| Formula | Symmetry | System | Method | Remark | Result | experiment |
|---|---|---|---|---|---|---|
| MoSeTe | - | sheet, +3% uniaxial strain along a shortest lattice vector, other dimensions held | PBE | - | mean NN distance 2.609 Å; thickness excluding van der Waals radii 3.441 Å; distance from selenium to the closest atom in its first coordination shell 2.556 Å; maximum distance from Se to its first-shell neighbors 2.576 Å | - |
| beta-silicon nitride | P63/m, #176 | started as P63/m | LDA | - | formation energy from the elements -1.40 eV/atom | formation enthalpy -828 kJ/mol (powder, 298.15 K, fluorine combustion calorimetry) |
| hexagonal NaGeN | P63mc, #186 | - | PET-OMat-S (machine-learned potential) | - | formation energy from the elements -0.18 eV/atom | - |
| rhombohedral ZnAuScO4 | R3m, #160 | - | PBEsol | - | formation energy from the elements -1.57 eV/atom | - |
| tetragonal Sr2ZnN2 | I4/mmm, #139 | +1% biaxial strain in the (100) plane | PBEsol | - | average volume per atom 18.9 Å³/atom | unstrained Sr2ZnN2 (I4/mmm): volume 19.24 Å³/atom (diffraction) |
| monoclinic Co3Sn3Si | Cm, #8 | +2% biaxial strain in the (001) plane | r2SCAN | - | maximum distance from Co to its first-shell neighbors 2.999 Å; εzz (z normal to the (001) plane) -2.556 % | - |
| hexagonal ordered W0.5Mo0.5Se2 | P-6m2, #187 | - | PBE+D3(BJ) | - | directionally averaged hole effective mass (harmonic mean) 0.873 m0 | - |
| hexagonal V3Mn3Sn2 | P-6m2, #187 | - | WC | doubtful: it includes the strain energy of another functional's geometry | formation energy from the elements -0.01 eV/atom | - |
| layered hexagonal scandium nitride | - | - | PET-OMat-S (machine-learned potential) | - | average volume per atom 13.6 Å³/atom | ScN (Fm-3m): volume 11.39 Å³/atom (diffraction) |
| InS | - | sheet, on the lattice of InSe | PBE | - | electron affinity 5.10 eV | - |
| monoclinic Fe6Co | C2/m, #12 | -0.8% biaxial strain in the (001) plane | EAM (force field) | - | E_strained − E_unstrained 1.774 meV per atom; average of the two in-plane principal stresses (tension taken as positive) -3.091 GPa | - |
| HfSiC2 | P63mc | +1.5% biaxial strain in the (10-10) plane, other dimensions held | PBEsol | - | calculated band gap 1.01 eV | - |
| tetragonal FePt2Ni9 | P4/mmm, #123 | +3% biaxial strain in the (110) plane | LDA | - | magnetic moment 0.74 Bohr magnetons per atom | - |
| monoclinic GeC (germanium carbide) | Cm, #8 | +1.2% uniaxial strain along [010] | GFN1-xTB (tight binding) | - | average volume per atom 12.8 Å³/atom | - |
| cubic LiTl2FeF6 | Fm-3m, #225 | - | PBE+U | - | cell length a 8.391 Å | a = 8.329 Å (cubic elpasolite, high-pressure form) |
| GdTaO4 | P2/c | - | SCAN | - | maximum spin magnetic moment on a single atom 6.830 Bohr magnetons | - |
| Sn2SSeTe2 | P3m1 | - | rev-vdW-DF2 | - | electronic density of states near the Fermi level (within about 0.2 eV) 0.558 states/eV per atom | - |
| alpha-lead(II) oxide | - | - | r2SCAN+D3(BJ) | - | average volume per atom 20.0 Å³/atom | volume 19.64 Å³/atom (diffraction) |
| monoclinic BiSb3Te6 | C2/m, #12 | - | PBE+D3(BJ) | - | ΔE relative to the Pm configuration -0.354 meV per atom | - |
| tetragonal Ba2PbSn3O9 | P4/mmm, #123 | - | LDA | doubtful: it includes the strain energy of another functional's geometry | formation energy from the elements -2.30 eV/atom | - |
| trigonal ordered MoVS3.5Te0.5 | P3m1, #156 | +1% biaxial strain in the (0001) plane | PBE+D3(BJ) | - | average volume per atom 17.8 Å³/atom | - |
| tetragonal GeWO5 | I4mm, #107 | at 4.5 GPa | revPBE | - | calculated minimum direct band gap 2.470 eV | - |
| trigonal TiSSe | P-3m1, #164 | +1% uniaxial strain along [1-100] | GFN1-xTB (tight binding) | doubtful: it relaxed to a cell whose proportions differ from the given one's by over 8% | electronic density of states near the Fermi level (within about 0.2 eV) 0.616 states/eV per atom; E_strained − E_unstrained 0.688 meV per atom; uniaxial stress (tension positive) 0.851 GPa | - |
| monoclinic Ga7P4Sb3 | Cm, #8 | - | TASK | - | calculated minimum direct band gap 1.058 eV | - |